First-principles data

GW (G0W0 from r²SCAN) run on In₂Se₂S (No. 8) finished: calculated smallest direct gap = 1.837 eV
r²SCAN+rVV10 run on V₈NiPd (No. 65) finished: density of states within about 0.4 eV of the Fermi level = 1.225 states/eV per atom
HSE12s run on BaGe2 (P-3m1) finished: volume = 27.8 Å³/atom [observed: BaGe2 (I41/amd): volume = 27.93 Å³/atom (diffraction)]
DFT (LDA) run on Sc₂AlN₃ (No. 47) (remark: doubtful: the gap is so narrow that the bands may be inverted) finished: electron effective mass = 0.17 m_e
hybrid DFT (HSE06) run on CsBe₄P₃ (No. 123), at 16 GPa finished: calculated smallest direct gap = 1.056 eV
MS-PBEl run on Pt₅AlSi (No. 123) finished: formation energy = -0.75 eV/atom
optB88-vdW run on Li2TlSbBr6 (R-3) finished: elastic constant C13 = 9.08 GPa, elastic constant C33 = 19.16 GPa, elastic constant C44 = 5.91 GPa, Poisson's ratio (Hill average) = 0.291, longitudinal speed of sound in a polycrystal = 2.445 km/s, transverse speed of sound in a polycrystal = 1.328 km/s
CAM-B3LYP run on CaTlSbBr2Cl4 (C2) finished: calculated band gap = 6.27 eV